Within HSEsol, C2 Pb1 Si1 (P3m1) is found to have a calculated largest energy gap near the Fermi level of 1.029 eV and a calculated energy separation between the highest filled and lowest empty states of 1.029 eV.
A neutral O vacancy (1-fold site) in alpha-VSO5 (cell size N_atoms = 28) was studied in HSE06 (remark: doubtful), where its calculated largest energy gap near the Fermi level equals 2.117 eV.
When unstrained SiC (4H, P63mc) is measured, the band gap is 3.3 eV. 4H-SiC (at a (0001) biaxial strain of -0.75%) was studied in HSE03, where its calculated largest energy gap near the Fermi level equals 2.866 eV and its calculated energy separation between the highest filled and lowest empty states equals 2.866 eV.
Within MS2, a Ge-for-Sb substitution (next to 3 Al and 1 In) in Al1 In1 P1 Sb1 (Pm) (Ge doping level: 25%) is found to have a calculated largest energy gap near the Fermi level of 0.397 eV and a calculated energy separation between the highest filled and lowest empty states of 0.000 eV.
VOF (R-3m) was studied in PBEsol, where its calculated largest energy gap near the Fermi level equals 0.782 eV and its calculated energy separation between the highest filled and lowest empty states equals 0.782 eV.
Measurements on undoped AlP (F-43m) find a band gap of 2.5 eV (300 K). Within PBE, a S-for-P substitution in 2H-AlP (S doping level: 12.5%) is found to have a calculated largest energy gap near the Fermi level of 1.747 eV and a calculated energy separation between the highest filled and lowest empty states of 0.000 eV.
Within HSEsol, a neutral Ge vacancy in HfGeO4 (Cmmm) (48-atom cell) is found to have a calculated largest energy gap near the Fermi level of 1.850 eV, a calculated energy separation between the highest filled and lowest empty states of 0.611 eV and a maximum local spin moment of 0.675 Bohr magnetons.
A neutral Sc vacancy (next to 2 Se and 4 Te) in Ge1 Sc2 Se1 Te3 (Imm2) (cell size N_atoms = 35) was studied in AM05, where its calculated largest energy gap near the Fermi level equals 0.307 eV and its calculated energy separation between the highest filled and lowest empty states equals 0.000 eV.
A Sb-for-Si substitution in C1 O6 Si2 (C2) (Sb doping level: 25%) was studied in HSE06@PBE, where its calculated largest energy gap near the Fermi level equals 3.098 eV, its calculated energy separation between the highest filled and lowest empty states equals 1.537 eV, its total spin moment ms of the cell equals 1 Bohr magnetons and its maximum local spin moment equals 0.205 Bohr magnetons.
In experiments on undoped YTaO4 (C2/c), the band gap is 5.0 eV (transmittance). A Ca-for-Y substitution in M-YTaO4 (C2/c) (sublattice concentration 1/4) was studied in HSE06, where its calculated largest energy gap near the Fermi level equals 5.161 eV, its calculated energy separation between the highest filled and lowest empty states equals 0.196 eV, its total spin moment ms of the cell equals 1 Bohr magnetons and its maximum local spin moment equals 0.281 Bohr magnetons.
A neutral O interstitial in Ge1 O8 Si3 (Cmmm) (cell size N_atoms = 24) was studied in PBEsol, where its calculated largest energy gap near the Fermi level equals 3.454 eV and its calculated energy separation between the highest filled and lowest empty states equals 3.454 eV.
Cd1 Mg2 O4 Zn1 (P3m1) was studied in PBE, where its calculated largest energy gap near the Fermi level equals 0.878 eV and its calculated energy separation between the highest filled and lowest empty states equals 0.878 eV.
A Te-for-Se substitution (site 4 of 4) in Mn1 Se6 Zn5 (Pmm2) (sublattice concentration 1/12) was studied in HSE06, where its calculated largest energy gap near the Fermi level equals 1.610 eV, its calculated energy separation between the highest filled and lowest empty states equals 1.610 eV, its total spin moment ms of the cell equals 10 Bohr magnetons and its maximum local spin moment equals 4.456 Bohr magnetons.
Within PBE, O substituting for F in KNaGeF6 (F-43m) (16.7% O) is found to have a calculated largest energy gap near the Fermi level of 3.499 eV.
MgAgAs-type ScAuSn was studied in HSE06, where its calculated largest energy gap near the Fermi level equals 0.347 eV and its calculated energy separation between the highest filled and lowest empty states equals 0.347 eV.
A C-for-N substitution (site 1 of 3) in Al1 N6 Sc4 Y1 (C2) (C doping level: 16.7%) was studied in r2SCAN+rVV10, where its calculated largest energy gap near the Fermi level equals 0.272 eV and its calculated energy separation between the highest filled and lowest empty states equals 0.000 eV.
Ge5Si9 (Cm) was studied in r2SCAN, where its calculated largest energy gap near the Fermi level equals 0.624 eV and its calculated energy separation between the highest filled and lowest empty states equals 0.624 eV.
In experiments on Mo1 S1 Se1 (P3m1), the optical gap is 1.78 eV (film, 1 layer, 0 K, photoluminescence of the neutral exciton). A neutral S vacancy in Mo1 S1 Se1 (P-6m2) (cell size N_atoms = 24) was studied in PBE0, where its calculated largest energy gap near the Fermi level equals 1.219 eV and its calculated energy separation between the highest filled and lowest empty states equals 1.219 eV.
In the lab, MgSiN2 (wurtzite-type superstructure, orthorhombic, Pna21) shows a band gap of 5.6 eV (powder, X-ray absorption and emission spectroscopy). Within HSE06@PBE, chalcopyrite MgSiN2 is found to have a calculated largest energy gap near the Fermi level of 4.789 eV and a calculated energy separation between the highest filled and lowest empty states of 4.789 eV.
As measured, undoped O5 Ta2 (phase not stated) has a band gap of 3.9 eV. Within r2SCAN+D3(BJ), a Cl-for-O substitution (site 3 of 3) in O5 Ta2 (Cmmm) (sublattice concentration 1/20) is found to have a calculated largest energy gap near the Fermi level of 2.916 eV and a calculated energy separation between the highest filled and lowest empty states of 0.000 eV.
zinc-blende SiSn was studied in HSE06, where its calculated largest energy gap near the Fermi level equals 1.117 eV and its calculated energy separation between the highest filled and lowest empty states equals 1.117 eV.
Within MS2, a neutral Cr antisite on the La site in B1 Cr2 La1 O6 (R32) (cell size N_atoms = 40) is found to have a calculated largest energy gap near the Fermi level of 1.807 eV and a calculated energy separation between the highest filled and lowest empty states of 1.807 eV.
In experiments on In0.5Ga0.5N (alloy, wurtzite, P63mc), the band gap is 1.75 eV (film, 295 K, optical absorption). Within r2SCAN+rVV10, a neutral Ga-on-In antisite (site 3 of 3) in InGaN2 (P3m1) (36-atom cell) is found to have a calculated largest energy gap near the Fermi level of 0.664 eV and a calculated energy separation between the highest filled and lowest empty states of 0.664 eV.
In experiments on undoped B1 N1 (phase not stated), the band gap is 6.4 eV (300 K, indirect). Within rev-vdW-DF2, a C-for-N substitution in B1 N1 (Fmm2) (doped at 1 in 12, biaxially strained by +0.75% in the (010) plane) is found to have a calculated largest energy gap near the Fermi level of 2.112 eV and a calculated energy separation between the highest filled and lowest empty states of 0.131 eV.
Within HSEsol, GeSi13 (R3m) (remark: doubtful: the k-points may have missed a band edge, or a crossing of bands) is found to have a calculated largest energy gap near the Fermi level of 1.187 eV and a calculated energy separation between the highest filled and lowest empty states of 1.187 eV.
A Sn-for-As substitution (site 2 of 5) in Al6 As5 Sb1 (P3m1) (sublattice concentration 1/20) was studied in HSE06 (remark: doubtful), where its calculated largest energy gap near the Fermi level equals 1.038 eV, its total spin moment ms of the cell equals 0.000 Bohr magnetons and its maximum local spin moment equals 0.000 Bohr magnetons.
A neutral P vacancy (next to 1 Ga and 3 In) in Ga2 In1 P3 (P3m1) (cell size N_atoms = 24) was studied in PBE0, where its calculated largest energy gap near the Fermi level equals 0.728 eV and its calculated energy separation between the highest filled and lowest empty states equals 0.000 eV.
Within HSE06, Al1 Ga5 N5 P1 (R3) is found to have a calculated largest energy gap near the Fermi level of 2.694 eV and a calculated energy separation between the highest filled and lowest empty states of 2.694 eV.
Al substituting for Si in SiH (P-3m1) (1 in 18) was studied in LDA, where its calculated largest energy gap near the Fermi level equals 1.532 eV and its calculated energy separation between the highest filled and lowest empty states equals 0.000 eV.
In the lab, Al1 Ga1 O3 (alloy, R-3c) shows a band gap of 6.45 eV (film, XPS energy-loss onset). Within PBE+D3, a neutral O vacancy (site 2 of 2) in Al1 Ga1 O3 (R32) (cell size N_atoms = 40) is found to have a calculated largest energy gap near the Fermi level of 3.059 eV and a calculated energy separation between the highest filled and lowest empty states of 3.059 eV.
Within PW91, Ga substituting for Mg (site 1 of 3) in Mg5Zn2O7 (I4/mmm) (20% Ga) is found to have a calculated largest energy gap near the Fermi level of 0.523 eV and a calculated energy separation between the highest filled and lowest empty states of 0.000 eV.
Within AM05, a neutral N vacancy (site 2 of 6) in In1 N2 Sc1 (Pmm2) (cell size N_atoms = 24) is found to have a calculated largest energy gap near the Fermi level of 0.871 eV and a calculated energy separation between the highest filled and lowest empty states of 0.000 eV.